MoP in P-6m2, +2.4% biaxial strain in the (0001) plane; optB88-vdW; volume 15.3 Å^3/atom [experimental value: unstrained MoP (P-6m2): volume 14.35 Å³/atom (diffraction)]
CsRbCd<sub>2</sub>F<sub>6</sub> in Fm-3m, No. 225; GGA-PBE (remark: doubtful); directionally averaged hole effective mass (harmonic mean) 1.015 m_0
InAlP2 in P-4m2, +1.6% biaxial strain in the (001) plane, other dimensions held; DFT-LDA; computed min. direct gap 1.538 eV [experimental value: Al0.5In0.5P (alloy, F-43m): smallest direct gap 2.61 eV (film, 6e+17 carriers per cm³, p-type cladding layer in laser structure, photoreflectance)]
In<sub>2</sub>YAlN<sub>4</sub> in Cm, No. 8; DFT-LDA; average electron effective mass 0.14 m_0
HfZrO4 in Pmmn, -3% biaxial strain in the (001) plane; PET-MAD-S 1.6 (machine-learned potential); total energy per atom referenced to zero strain 38.64 meV/atom; average in-plane normal stress (+ tensile, − compressive) -19.16 GPa
Sn3SSe2 in Immm; DFT-LDA; frequency of the lowest Γ-point optical mode (negative values denote imaginary frequencies) -58.10 cm⁻¹
P<sub>2</sub>S<sub>5</sub> in Fdd2, No. 43; MACE-MPA-0 (machine-learned potential) (remark: doubtful: it relaxed to a cell whose proportions differ from the given one's by over 8%); E<sub>form</sub> -0.05 eV/atom [experimental value: P4S10 (P-1): formation enthalpy -308.9 kJ/mol (298 K)]
Pb<sub>2</sub>NbZrO<sub>6</sub> in P4/mmm, No. 123, biaxially strained by -1% in the (001) plane; r2SCAN meta-GGA; average DOS within approximately ±0.2 eV of the Fermi level 0.360 states/eV per atom; total energy per atom referenced to zero strain 2.901 meV/atom; average in-plane normal stress (+ tensile, − compressive) -3.623 GPa
MgI<sub>2</sub> in R-3m, No. 166; PBE+D3(BJ); shear modulus (VRH average) 10.51 GPa; Hill Young's modulus E<sub>H</sub> 26.30 GPa; elastic tensor component C<sub>11</sub> 49.38 GPa; elastic tensor component C<sub>12</sub> 13.55 GPa; elastic tensor component C<sub>13</sub> 6.14 GPa
PbWSe<sub>4</sub> in P2/m, No. 10; rev-vdW-DF2; average DOS within approximately ±0.2 eV of the Fermi level 0.365 states/eV per atom
HfTe<sub>2</sub> in P-3m1, No. 164; r2SCAN+rVV10 (remark: without LO-TO splitting); highest optical phonon frequency at Γ 181 cm⁻¹
Zr<sub>4</sub>AlPb in P-6m2, No. 187; GGA-PBEsol; length of lattice vector a 4.983 Å; c 5.889 Å; ρ 7.854 g cm⁻³; mean nearest-neighbour (NN) spacing 2.876 Å
AuLuCl<sub>4</sub> in C2/m, No. 12; PBE+D3(BJ); average electron effective mass 0.56 m_0
Pb<sub>2</sub>GeSi<sub>5</sub> in Cmm2, No. 35; PET-OMat-S (machine-learned potential); E<sub>form</sub> 0.29 eV/atom
Ti5Ge3 in P63/mcm, +1.5% uniaxial strain along [0001]; SevenNet-0 (machine-learned potential); total energy per atom referenced to zero strain 1.600 meV/atom; uniaxial stress (tension positive) 2.072 GPa
RbLuSe<sub>2</sub> in R-3m, No. 166, -1.5% uniaxial deformation along [0001]; SCAN; computed VBM–CBM gap 2.43 eV
AlWN<sub>2</sub> in P-3m1, No. 164; vdW-DF-C09; average DOS within approximately ±0.2 eV of the Fermi level 0.237 states/eV per atom; ⟨v<sub>F</sub>⟩ 7.224 10⁵ m/s
Ti2MnOs in Fm-3m, at 4.5 GPa; SCAN; net magnetic moment μ 0.12 μB/atom
ZnSnO<sub>2</sub> in P4mm, No. 99; MACE-MPA-0+D3(BJ) (machine-learned potential); volume 16.5 Å^3/atom
InN in F-43m, No. 216, biaxially strained by +1% in the (111) plane; r2SCAN meta-GGA; computed VBM–CBM gap 0.00 eV [experimental value: unstrained InN (zincblende, F-43m): band gap 0.61 eV (direct)]
LiAgCSe<sub>3</sub> in Cc, No. 9, under 6 GPa pressure; GGA-PBEsol; computed min. direct gap 1.202 eV
VTa<sub>2</sub>NbN<sub>4</sub> in P3m1, No. 156, under 1.5 GPa pressure; GGA-PBE; computed VBM–CBM gap 0.00 eV
Al<sub>2</sub>AsP in P3m1, No. 156, P3m1 site ordering, fraction of unlike pairs = 33%; GGA-PBE; computed VBM–CBM gap 1.30 eV
ZrSi<sub>2</sub>O<sub>6</sub> in C2, No. 5, +1% uniaxial deformation along [100]; HSE06@PBE; computed VBM–CBM gap 6.85 eV